Computed values

When Fe2Sb3 in R-3c, No. 167 is calculated with PET-OMat-S (machine-learned potential), the volume per atom is 19.3 Å3/atom. When ordered Ru5Si0.5Ge0.5 in C2/m, No. 12 is calculated with GGA-PBEsol, the volume per atom is 13.4 Å3/atom. We ran r²SCAN on Na3As-type Na3P and found that its volume per atom is 23.2 Å3/atom. Measurements on it find a volume of 23.32 Å³/atom (165 K, diffraction). We ran GGA-PBEsol on Pb4SrS5 in Immm, No. 71 and found that its volume per atom is 25.9 Å3/atom. We ran PET-OMat-S (machine-learned potential) on Ga4Cu in P3121, No. 152 and found that its volume per atom is 17.5 Å3/atom. We ran r²SCAN on Al4Lu3LaO12 in Im-3m, No. 229 and found that its volume per atom is 10.0 Å3/atom. We ran HSEsol on Cu2GeTe3 in Cm, No. 8 and found that its volume per atom is 26.1 Å3/atom. When TaNb5Cd4 in Cmmm is calculated with GGA-PBEsol, the volume per atom is 18.7 Å3/atom. When Au2Cu2Rb3KCl4Br8 in P-4m2, No. 115 is calculated with GGA-PBEsol, the volume per atom is 28.8 Å3/atom. When HgCdZn2Te3Se in Cm, No. 8 is calculated with SevenNet-0+D3(BJ) (machine-learned potential), the volume per atom is 30.0 Å3/atom. We ran WC on Na4OBr2 in I4/mmm, No. 139 and found that its volume per atom is 21.6 Å3/atom. Experiment gives Na4OBr2 (I4/mmm) a volume of 21.77 Å³/atom (diffraction). When SrIn2P2 in C2/m is calculated with PET-MAD-S 1.6 (machine-learned potential), the volume per atom is 26.4 Å3/atom. In the lab, SrIn2P2 (P63/mmc) shows a volume of 25.86 Å³/atom (90 K, diffraction). When ordered Hf0.5Zr1.5Ni3 in Cm, No. 8 is calculated with r²SCAN, the volume per atom is 15.1 Å3/atom. When PtCoFe6 in P4/mmm, No. 123 is calculated with GGA-PBEsol, the volume per atom is 11.8 Å3/atom. We ran r²SCAN on Co2Zr2HfSc2 in P1, No. 1 and found that its volume per atom is 19.4 Å3/atom. When MoRh2Co in I4/mmm is calculated with PET-OMat-S (machine-learned potential), the volume per atom is 13.6 Å3/atom.